{"formula": "ZrZn2Ga", "sg": "Fm-3m", "xc": "HSE06", "DOS within ~0.2 eV of EF [states/eV per atom]": 0.542, "mean magnitude of the group velocity on the Fermi surface [10⁵ m/s]": 6.767}
{"formula": "Ag3Sn", "sg": "P63/mmc", "xc": "HSE06", "DOS within ~0.2 eV of EF [states/eV per atom]": 0.221}
{"formula": "GaAl3P3N", "sg": "Pmm2", "xc": "PET-OMAD-S (machine-learned potential)", "remark": "without LO-TO splitting", "highest-frequency Γ mode without LO–TO splitting [cm-1]": 519}
{"formula": "Cs3SO4Cl", "sg": "P-43m", "xc": "DD-RSH-CAM", "calculated direct band gap [eV]": 8.452}
{"formula": "Nb2O2IBr3", "sg": "P1", "case": "+2% strain applied along the [010] axis", "xc": "HISS", "calculated energy gap [eV]": 2.08}
{"formula": "Cs2YbCl4", "sg": "I4/mmm", "case": "4.5 GPa", "xc": "HSE06", "c lattice constant [Å]": 16.44, "density [g/cm^3]": 4.381, "relative volume change [%]": -15.35}
{"formula": "BaPtN", "sg": "P42/mmc", "xc": "PBEsol", "B0 [GPa]": 104}
{"formula": "Tl2ZrBr6", "sg": "R-3", "xc": "HSE06", "calculated energy gap [eV]": 3.55}
{"formula": "AuCuSc2Te4", "sg": "I-42m", "case": "on the lattice of AuCuIn2Te4", "xc": "r²SCAN", "remark": "without LO-TO splitting", "highest-frequency Γ mode without LO–TO splitting [cm-1]": 242}
{"formula": "Ti2WNi", "sg": "Fm-3m", "case": "+1.5% strain applied along the [001] axis", "xc": "PBEsol", "remark": "without LO-TO splitting", "highest-frequency Γ mode without LO–TO splitting [cm-1]": 283}
{"formula": "HfTi2GeC4", "sg": "P3m1", "xc": "r²SCAN", "me* [m_0]": 0.53}
{"formula": "TaMoCN", "sg": "Pmn21", "xc": "optB88-vdW", "DOS within ~0.2 eV of EF [states/eV per atom]": 0.394}
{"formula": "Ga4Al", "sg": "C2/m", "xc": "HSE06", "ΔEf [eV/atom]": 0.07}
{"formula": "dihafnium sulfide", "sg": "P63/mmc", "case": "under biaxial strain of +2.4% in the (10-10) plane", "xc": "PBEsol", "lowest ω_opt(Γ) (< 0 if imaginary) [cm-1]": 69.96}
{"formula": "HfTe", "sg": "P-6m2", "xc": "HSE06", "remark": "doubtful: it includes the strain energy of another functional's geometry", "ΔEf [eV/atom]": -0.83}
{"formula": "GeSnSTe", "sg": "C2/m", "xc": "PBEsol", "lowest ω_opt(Γ) (< 0 if imaginary) [cm-1]": -69.22}
{"formula": "CuAgBi", "sg": "P63mc", "case": "in the unit cell of CuInBi", "xc": "WC", "DOS within ~0.2 eV of EF [states/eV per atom]": 0.421}
{"formula": "BaCa2PAs", "sg": "P4mm", "xc": "PBEsol", "C33 [GPa]": 40.86, "C44 [GPa]": 3.47, "Voigt-Reuss-Hill Poisson ratio ν_VRH": 0.362}
{"formula": "Al2Se5", "sg": "I4/m", "case": "+2% strain along [100], no Poisson relaxation", "xc": "PBEsol", "remark": "without LO-TO splitting", "highest-frequency Γ mode without LO–TO splitting [cm-1]": 399}
{"formula": "RbAsCl3F", "sg": "P1", "case": "under biaxial strain of -4.5% in the (001) plane", "xc": "HSE06", "calculated energy gap [eV]": 4.68}
{"formula": "Sc3Au2Zn3", "sg": "P-62m", "xc": "rev-vdW-DF2", "remark": "doubtful: it includes the strain energy of another functional's geometry", "ΔEf [eV/atom]": -0.55}
{"formula": "BeCd3S4", "sg": "P-43m", "xc": "PBEsol", "remark": "without LO-TO splitting", "highest-frequency Γ mode without LO–TO splitting [cm-1]": 475}
{"formula": "InGaBP3", "sg": "P63mc", "xc": "r²SCAN", "ΔEf [eV/atom]": -0.10}
{"formula": "inverse Heusler Mn2FeAl", "sg": "F-43m", "xc": "MACE-MPA-0 (machine-learned potential)", "remark": "without LO-TO splitting", "highest-frequency Γ mode without LO–TO splitting [cm-1]": 304}
{"formula": "NS2O", "sg": "P-1", "xc": "rVV10", "atomic volume [Å³ per atom]": 18.3}
{"formula": "Zr3InC", "sg": "Pm-3m", "xc": "r2SCAN+rVV10", "ΔEf [eV/atom]": -0.68}
{"formula": "CaMgS2", "sg": "Cmcm", "xc": "LDA", "remark": "doubtful: it includes the strain energy of another functional's geometry", "ΔEf [eV/atom]": -1.87}
{"formula": "GaSbNP", "sg": "P3m1", "xc": "HISS", "polycrystalline shear modulus in the Voigt-Reuss-Hill approximation [GPa]": 32.82, "Hill-averaged Young's modulus [GPa]": 85.64, "C11 [GPa]": 144.1, "C12 [GPa]": 73.53, "C13 [GPa]": 30.34, "C33 [GPa]": 116.0}
{"formula": "La6Ti3O2", "sg": "I4/mmm", "xc": "PBEsol", "calculated energy gap [eV]": 0.00}
{"formula": "D1a MoNi4", "lab value": "volume = 11.66 Å³/atom (diffraction)", "xc": "r2SCAN+rVV10", "atomic volume [Å³ per atom]": 11.2}
{"formula": "TaTiSi4", "sg": "F222", "xc": "optB88-vdW", "DOS within ~0.4 eV of EF [states/eV per atom]": 0.305}
{"formula": "Al2Ag2Se3S", "sg": "Cm", "case": "2 GPa", "xc": "r²SCAN", "lattice parameter a [Å]": 15.09, "b-axis length [Å]": 3.663, "c lattice constant [Å]": 6.256, "density [g/cm^3]": 5.586, "mean nearest-neighbour distance [Å]": 2.473, "mean Al-site bond distance (CN = 6) [Å]": 2.515}